Simulation summary

Formula, Symmetry, Functional, Volume [Å3/atom], experimental value
Cs2Br, P42/mnm, r²SCAN, 68.4, -
LiNi8Si8Te8, "R-3m, No. 166", r²SCAN, 18.5, -
Cu5In2Al3O10, Cmcm, HSE, 11.4, -
Pd4ZnIn3, "P4/mmm, No. 123", r²SCAN, 16.6, -
HfP2S6, R3, HSE06+D3, 22.1, -
LaTaO4, C2/c, r²SCAN, 13.8, LaTaO4 (Cmc21): volume 13.63 Å³/atom (diffraction)
Tl6W2TeO18, "P42/mnm, No. 136", r2SCAN+rVV10, 13.2, -
BeGeAsP, "Cc, No. 9", r²SCAN, 18.6, -
La4Pd2ThTe8, "Pm, No. 6", r2SCAN+rVV10, 31.8, -
Pr7O8Te2, "P-4m2, No. 115", r2SCAN+D4, 21.1, -
Hf5SiN3, "P63mc, No. 186", r²SCAN, 14.2, -
BaMnP2O7, "P-1, No. 2", r2SCAN+U, 13.3, -
WRe, "Amm2, No. 38", r²SCAN, 15.5, -
Ta2NiAs, "P21/m, No. 11", r²SCAN, 15.1, -
LiSn3, R-3m, r²SCAN, 29.9, -
Cu2ZnSiSe4, Pmn21, HSE, 21.5, -
Sc2Zr2Mn3Ni3Ru2, P-6m2, r²SCAN, 15.0, -
TlGd4Al3Ta2O16, C2/c, r2SCAN+rVV10, 11.9, -
V6CN, Pnn2, r²SCAN, 11.5, -
Mg3SeS2, "Immm, No. 71", r²SCAN, 18.5, -
MgGeTa2Mo2O12, "Cmmm, No. 65", r2SCAN+rVV10, 10.9, -
Hf6OsTe2, "P-62m, No. 189", GGA-PBEsol, 20.5, -
Ca2SnGeTe4, R3m, r2SCAN+rVV10, 30.7, -
ordered TiGe0.5Si1.5, "Pmmn, No. 59", r²SCAN, 14.7, -
cubic perovskite SrMnO3, -, r2SCAN+U, 11.0, SrMnO3 (P63/mmc): volume 11.64 Å³/atom (diffraction)
ε1-Cu3Ge, -, r²SCAN, 12.4, -
NaTh2(AsO4)3, "Cc, No. 9", r²SCAN, 14.4, -
Y6V5SiO24, "I-4m2, No. 119", r2SCAN+U, 13.2, -
HfTa7V7WO40, "Cm, No. 8", r2SCANh, 16.4, -
pyrite-type GeN2, -, r²SCAN, 8.5, -
CsBaTi5NbSb8, "Fmm2, No. 42", r2SCAN+rVV10, 25.4, -
LiIn14RuO24, "P-1, No. 2", r²SCAN, 12.9, -